At the DFT (PBEsol) level, orthorhombic TeO2 (P212121) shows an a-axis lattice constant of 4.259 Å, a b of 4.932 Å, a cell length c of 8.533 Å, a ρ of 5.915 g cm⁻³, a mean nearest-neighbor separation of 1.901 Å and a closest atom–atom distance of 1.876 Å. In the lab, it shows a = 4.351, b = 4.898, c = 8.576 Å (diffraction, on the paper's own axes). In the lab, TeO2 (paratellurite, P41212) shows a density of 5.99 g/cm³ (298 K).

According to DFT (PBEsol), BaSrPI (R3m) has an a-axis lattice constant of 4.565 Å, a cell length c of 23.90 Å, a ρ of 4.421 g cm⁻³, a mean nearest-neighbor separation of 3.165 Å and a closest atom–atom distance of 3.028 Å.

At the DFT (PBEsol) level, As substituting for Si (next to 2 Co, 2 Ni and 6 Si) in CoNi3Si8 (Pmmm) (12.5% As) shows an a-axis lattice constant of 3.835 Å, a b of 5.387 Å, a cell length c of 7.706 Å, an average of the 10 shortest interatomic distances from the doping site of 2.598 Å and an atomic volume change ΔΩ/Ω0 of 3.628 %.

At the DFT (r2SCAN) level, a Bi substitutional on Mg (4-fold site) in hexagonal Mg2Sn3O8 (P63mc) (1/4 substitution) shows an a-axis lattice constant of 6.427 Å, a cell length c of 9.345 Å, an average of the 4 shortest interatomic distances from the doping site of 2.261 Å and an atomic volume change ΔΩ/Ω0 of 6.051 %.

According to DFT (PBEsol), SnSiO4 (Cmmm) has an a-axis lattice constant of 6.278 Å, a b of 6.437 Å and a cell length c of 2.957 Å.

At the DFT (PBEsol) level, an O substitutional on P in hexagonal NbP (P63/mmc) (12.5% O doping) shows an a-axis lattice constant of 3.235 Å, a cell length c of 6.658 Å, an average of the 6 shortest interatomic distances from the doping site of 2.466 Å and an atomic volume change ΔΩ/Ω0 of -2.717 %.

According to PBE+D3(BJ), Pt5S5Se3Te2 (Cm) has an a-axis lattice constant of 20.70 Å, a b of 3.727 Å, a cell length c of 8.310 Å and an angle β between the conventional lattice vectors a and c of 111.2 deg.

At the DFT (PBE) level, a Ti substitutional on Nb in C15 NbCo2 (Fd-3m) (1/8 substitution) shows an a-axis lattice constant of 6.722 Å, an average of the 16 shortest interatomic distances from the doping site of 2.809 Å and an atomic volume change ΔΩ/Ω0 of -0.378 %.